First-principles data

GW (G0W0@r²SCAN) gives LiO (space group Cmce) a computed VBM–CBM gap of 6.97 eV. Experiment gives LiO (P63/mmc) an optical gap of 3.0 eV (powder, 295 K, UV/Vis diffuse reflectance).
HSE06+BSE predicts that orthorhombic MgSiN₂ has a n(589 nm) with excitonic effects of 2.151.
SevenNet-l3i5 (machine-learned potential) gives Mg2Pd2Ga3 (space group C2/m) a lowest optical-branch frequency at the BZ center (negative for an imaginary mode) of 61.47 1/cm.
HSE06 predicts that FrAg₂CuTe₂ (space group C2/m, monoclinic) (using the FrAg₂CuSe₂ cell parameters) has a computed lowest direct band-gap energy E_dir of 2.789 eV, an isotropic shear modulus μ (Hill approximation) of 7.47 GPa, a polycrystalline Young's modulus (Hill) of 19.59 GPa, a ν_H of 0.311, an isotropic aggregate V_P of 2.144 km/s and a polycrystalline transverse sound velocity of 1.123 km/s.
PET-MAD-S 1.6 (machine-learned potential) gives Al4NP2Sb (space group Pm) a Θ_D (elastic) of 447.0 K.
PBEsol predicts that AgMn2GaTe4 (space group I-42m) (remark: not the ground state) has a density of states within about 0.2 eV of the Fermi energy of 0.201 states/eV per atom, a spin polarisation near the Fermi level of -12.57 % and a maximum site-projected spin moment of 4.166 μ_B.
PET-OMat-S (machine-learned potential) predicts that Pt₃PdNi₄ (space group Pmm2, orthorhombic) (remark: without LO-TO splitting) has a highest Γ-point phonon frequency of 248 1/cm.
SevenNet-l3i5 (machine-learned potential) predicts that Ba₂AgLiTe₂F₂ (space group P4̄m2, tetragonal) has a lowest optical-branch frequency at the BZ center (negative for an imaginary mode) of 42.32 1/cm.
EAM (force field) predicts that Cu₅PtNi₂ (space group I4/mmm, tetragonal) has a bulk modulus K of 158 GPa.
PET-OMat-S (machine-learned potential) gives ordered Mg₀.₂₅Zn₀.₇₅Se₀.₇₅Te₀.₂₅ (space group Amm2, orthorhombic) a bulk modulus K of 49 GPa.
GAM predicts that Ga₂AlAs₂P (space group P3m1, trigonal) has a bulk modulus K of 63 GPa.
CHGNet 0.3.0 (machine-learned potential) gives ordered GaP₀.₆As₀.₄ (space group C2, monoclinic) (biaxially strained by -1% in the (010) plane) a strain energy per atom of 0.740 meV/atom and a mean in-plane stress σ_∥ (positive = tensile) of -0.514 GPa.
r2SCAN gives LuAgS₂ (space group I4₁md, tetragonal) (pressurized to 3 GPa) a m_e* of 0.28 m_e.
GW (G0W0@HSE06) predicts that ordered SrTe₀.₅Se₀.₅ (space group P4/mmm, tetragonal) has a computed VBM–CBM gap of 2.10 eV.
LDA predicts that antifluorite K₂ReCl₆ (space group Fm3̄m, cubic) (+3% axial strain in the [001] direction) (remark: not the ground state) has a net magnetic moment μ of 0.33 Bohr magnetons per atom.
PBEsol predicts that FePbGe (space group P4₂/mcm, tetragonal) has a density of states within about 0.4 eV of the Fermi energy of 0.705 states/eV per atom, a spin polarisation near the Fermi level of -28.28 %, a maximum site-projected spin moment of 1.857 μ_B and a configurational energy (Ima2 ordering taken as zero) of 17.53 meV/atom.